HSE06 hybrid DFT predicts that Ga2AsP (space group #115) has a calculated E_gap of 1.93 eV. In experiments on GaP0.5As0.5 (alloy, F-43m), the band gap is 2.05 eV.
an optimally tuned hybrid with spin-orbit coupling gives Cu2MgSiSe2S2 (space group #5) a calculated E_gap of 2.76 eV.
DD-r2SCANH with spin-orbit coupling predicts that SrTe3O8 (space group #84) has a calculated E_gap of 4.50 eV.
HSE06 hybrid DFT gives beta-zinc molybdate a calculated E_gap of 3.49 eV. As measured, it has a band gap of 3.22 eV (wolframite).
r2SCAN meta-GGA predicts that Co3Be2B (space group #65) has a calculated E_gap of 0.00 eV.
HSEsol gives chalcopyrite lithium aluminum telluride a calculated E_gap of 2.96 eV.
HSE06 hybrid DFT predicts that zinc oxide (ZnO) (space group #186) has a calculated E_gap of 2.43 eV. When ZnO (phase not stated) is measured, the band gap is 3.2 eV (probably optical gap).
an optimally tuned hybrid predicts that LaNd3Ga4O12 (space group #6) (remark: 4f levels left out) has a calculated E_gap of 6.12 eV.
r2SCAN0 predicts that CuMgVO4 (space group #63) has a calculated E_gap of 3.73 eV.
G0W0 with spin-orbit coupling gives K2ZnTe2 (space group #72) a calculated E_gap of 3.38 eV. In the lab, K2ZnTe2 (Ibam) shows a band gap of 3.0 eV (powder, optical).
HSE06 hybrid DFT predicts that PrP5 (space group P21/m) (remark: 4f levels left out) has a calculated E_gap of 0.53 eV.
HSE06+D3 gives Na2PtS2 (space group #36) a calculated E_gap of 2.30 eV.
r2SCAN meta-GGA gives Zn3BeTe4 (space group #121) a calculated E_gap of 2.29 eV.
DD-RSH-CAM with spin-orbit coupling predicts that Ga4GeSb2Te (space group #82) has a calculated E_gap of 0.79 eV.
HSE06 hybrid DFT gives Ga2Se5 (space group C2/m) a calculated E_gap of 1.96 eV.
HSE06 hybrid DFT gives InAsTe3 (space group #14) a calculated E_gap of 1.46 eV.